First-principles data

1. Sn2GeSiO6 (space group R3, #146): PBE theoretical Eg^dir 3.086 eV
2. TiMg2SiO6 (space group R3, #146): MACE-MPA-0 (machine-learned potential) (remark: without LO-TO splitting) highest optical phonon frequency at Γ 718 1/cm
3. TiSnS2Se2 (space group P3m1, #156): B3LYP (remark: doubtful: the step to a band edge, which was taken from another method's bands, may not hold here) theoretical electronic band gap 1.3 eV
4. HfZrNO (space group R3m): MACE-MPA-0 (machine-learned potential) cell volume per atom 12 A^3/atom
5. InSbCl3I3 (space group P3, #143): PBE+D3(BJ) density ρ 4.370 g cm⁻³, avg. NN distance rNN 2.720 Å, unit cell dimension a 7.071 Å, c 6.350 Å, mean bond length between the In site and its 6 nearest neighbours 2.745 Å
6. AgCuAl (space group C2/m), -1.5% biaxial strain in the (001) plane: r2SCAN unit cell dimension a 8.943 Å, length of lattice vector b 2.816 Å, c 7.466 Å, density ρ 7.612 g cm⁻³, avg. NN distance rNN 2.638 Å, minimum distance from Al to its nearest neighbors 2.600 Å
7. TiZrPbSrO6 (space group P4mm, #99), under uniaxial strain of -3% in the [001] direction: HSE06 theoretical electronic band gap 3.3 eV
8. SnCSi2O8 (space group C2, #5), at a pressure of 4 GPa: PBE unit cell dimension a 6.286 Å, length of lattice vector b 6.309 Å, c 7.020 Å, density ρ 3.756 g cm⁻³, avg. NN distance rNN 1.562 Å, minimum distance from Si to its nearest neighbors 1.631 Å
9. zirconium chloride (space group P2/c, #13), -4.5% uniaxial deformation along [010], cell otherwise fixed: PBE+D3(BJ) lowest Γ-point phonon frequency excluding acoustic modes (imaginary reported as negative) 46.60 1/cm, mean electronic dielectric constant ε∞ 3.540, static refractive index n(0) averaged over directions 1.881
10. Nb3HfO8 (space group C2/m, #12): LDA+U DOS near EF (about ±0.4 eV) 0.549 states/eV per atom
11. V3Ta2Si (space group P63/mmc, #194), +4.5% (0001) biaxial strain, out-of-plane dimension fixed: PBE DOS near EF (about ±0.4 eV) 1.151 states/eV per atom, E(ε) − E(0) 67.40 meV atom⁻¹, half-trace of the in-plane stress tensor (compression negative) 14.53 GPa
12. CuLiBr2, 2D form, uniaxially strained in-plane by +1%, normal to a shortest lattice vector, remaining dimensions unchanged: GLLB-SC theoretical electronic band gap 5.0 eV
13. Cd5HgS6 (space group P3m1), +3.38% shear strain between [0001] and [11-20]: HSE06@PBE theoretical Eg^dir 1.535 eV
14. Sn3Cu2AuNi6 (space group Immm, #71), (100) in-plane biaxial strain of +1%: PBEsol cell volume per atom 13 A^3/atom
15. TaLuS2 (space group R-3m, #166): PBE density ρ 9.940 g cm⁻³, avg. NN distance rNN 2.576 Å, unit cell dimension a 3.737 Å, c 17.41 Å, mean bond length between the Lu site and its 6 nearest neighbours 2.649 Å
16. MoTi2N3 (space group Immm, #71), at a pressure of 4 GPa: PBE cell volume per atom 10 A^3/atom
17. zinc germanium dinitride (space group R3m, #160), (0001) in-plane biaxial strain of +0.8%: LDA cell volume per atom 11 A^3/atom; vs experiment: unstrained ZnGeN2 (Pna21): volume = 11.40 Å³/atom (diffraction)
18. VNbTaN3 (space group P-6, #174): PET-OMat-S (machine-learned potential) cell volume per atom 11 A^3/atom
19. PdLi2O2 (space group C2, #5): PBE formation enthalpy -1.3 eV atom⁻¹
20. ordered Al0.25In0.75P (space group Cm, #8): r2SCAN mean bond length between the P site and its 4 nearest neighbours 2.510 Å
21. VNbS2Se2 (space group P3m1, #156), at a pressure of 1.5 GPa: LDA (VWN) DOS near EF (about ±0.2 eV) 0.818 states/eV per atom, spin polarization near the Fermi level -4.38 %, maximum spin magnetic moment on a single atom 0.476 μ_B
22. hafnium(IV) chloride (space group P2/c, #13), +2% uniaxial deformation along [100], cell otherwise fixed: LDA E(ε) − E(0) 1.120 meV atom⁻¹, σ (uniaxial, tension positive) 0.717 GPa
23. PbSnSSe, 2D form, biaxial strain ε∥ = +2.25%: PBE reciprocal of the direction-averaged inverse hole effective mass 0.246 mₑ, E(ε) − E(0) 9.873 meV atom⁻¹, average in-plane stress (tensile positive) 1.454 N/m
24. B2 ruthenium monoaluminide (space group Pm-3m, #221), +2% uniaxial deformation along [111], cell otherwise fixed: PET-OMAD-S (machine-learned potential) E(ε) − E(0) 5.758 meV atom⁻¹, σ (uniaxial, tension positive) 6.766 GPa